First-principles data

C3 Ge2 Si3 Sn4 [Cm] by LDA -> calculated electronic band gap 0.00 eV
HfSiC2 [Cm] by AM05 -> calculated electronic band gap 0.83 eV
alpha-SnSe [Pnma] by r2SCANh -> calculated electronic band gap 1.27 eV [lab value: band gap 0.86 eV (orthorhombic Pnma layered, 300 K, earlier reports)]
As3 Ga3 In1 Sb1 [Pm] by HSE06 -> calculated electronic band gap 0.18 eV
Nb3TiMo4 [P4/mmm] by optB86b-vdW -> calculated electronic band gap 0.00 eV
Cd1 Pb4 Se5 [R-3m] by TASK -> calculated electronic band gap 1.36 eV
SrS2 (strontium disulfide) [Immm] by B3PW91 -> calculated electronic band gap 2.10 eV [lab value: SrS2 (C2/c): band gap 2.47 eV (nanostructure, diffuse reflectance)]
N1 P1 Sc2 [P4/mmm] by HSE06 -> calculated electronic band gap 0.00 eV
ordered TaSi0.5Ge0.5 [P2/m] by r2SCAN -> calculated electronic band gap 0.00 eV
W1 Zn1 [P21/m] by r2SCAN+rVV10 -> calculated electronic band gap 0.00 eV
Cu7 Te1 [Fm-3m] by HSE12 -> calculated electronic band gap 0.00 eV
Pd1 Pt1 Si2 Zn1 [C2] by r2SCAN-L -> calculated electronic band gap 0.00 eV
H4 Li1 N1 S4 W1 [I-4] by HSE06+D3 -> calculated electronic band gap 2.79 eV
Cr1 Ni1 [P4/mmm] by LDA -> calculated electronic band gap 0.00 eV
Mg2 Pb3 Se3 Te3 Zn1 [P31m] by r2SCAN -> calculated electronic band gap 1.28 eV
monoclinic copper germanium sulfide [Cc], (001) plane strained biaxially by -0.75% by TASK -> calculated electronic band gap 0.76 eV [lab value: unstrained Cu2GeS3 (Cc): band gap 1.65 eV (powder, 295 K, quantum-efficiency edge)]
Cd2 Mg1 S2 Se1 [P1] by HSE06 -> calculated electronic band gap 1.17 eV
Al5 Ru1 [P2/m] by HSE06 -> calculated electronic band gap 0.00 eV
ZrS2 (zirconium disulfide) [R-3m], pressure: 0.5 GPa by HSEsol -> calculated electronic band gap 1.38 eV [lab value: ZrS2 (1T octahedral layered, P-3m1) at ambient pressure: band gap 1.68 eV]
Al2 Ga1 Sb3 [P3m1], pressure: 6 GPa by PBEsol -> calculated electronic band gap 0.86 eV
Ga1 S1 Sb1 Se3 [P1] by DSH -> calculated electronic band gap 2.56 eV
K1 Pt2 Se3 [R-3m] by HSE06 -> calculated electronic band gap 1.72 eV
Mo1 N1 Ti1 [P4/nmm] by r2SCAN+SOC -> calculated electronic band gap 0.00 eV
TiMoNiAl [F-43m] by HSE06 -> calculated electronic band gap 0.00 eV